When B11 TiAu (P4/nmm, tetragonal) is calculated with r2SCAN, the mean atomic volume is 16.9 Å^3/atom. In the lab, TiAu (Pm-3m) shows a volume of 17.23 Å³/atom (diffraction). When W3TaS6Te2 (Imm2, orthorhombic) is calculated with r2SCAN+D3(BJ), the mean atomic volume is 20.2 Å^3/atom. When Ti2TaMoNi2 (P4mm, tetragonal) is calculated with HSE06, the mean atomic volume is 14.5 Å^3/atom. We ran r2SCAN on Ba2InTe4 (P21/m) (+3% biaxial strain in the (001) plane) and found that its mean atomic volume is 40.3 Å^3/atom. We ran SOGGA on AgCuAl2S4 (I-42m, tetragonal) (P = 10 GPa) and found that its mean atomic volume is 17.4 Å^3/atom. When Sc6Sb4SeS (C2, monoclinic) is calculated with PET-MAD-S 1.6 (machine-learned potential), the mean atomic volume is 23.4 Å^3/atom. We ran r2SCAN+rVV10 on C4H5AsO4S (P-1, triclinic) and found that its mean atomic volume is 11.8 Å^3/atom. We ran PBEsol on chalcopyrite CdSnAs2 (I-42d) and found that its mean atomic volume is 28.0 Å^3/atom. When WSe3 (tungsten triselenide) (P4/mbm, tetragonal) is calculated with PBEsol, the mean atomic volume is 35.3 Å^3/atom. We ran r2SCAN+rVV10 on PbS (lead sulphide) (Cmcm, orthorhombic) and found that its mean atomic volume is 25.9 Å^3/atom. Experiment gives PbS (Fm-3m) a volume of 25.86 Å³/atom (120 K, diffraction). We ran LDA on GeSnTe2 (P4/mmm, tetragonal) and found that its mean atomic volume is 27.9 Å^3/atom. When Ag2Cu3Al5 (Cm, monoclinic) (-2.4% (100) biaxial strain) is calculated with r2SCAN, the mean atomic volume is 14.7 Å^3/atom.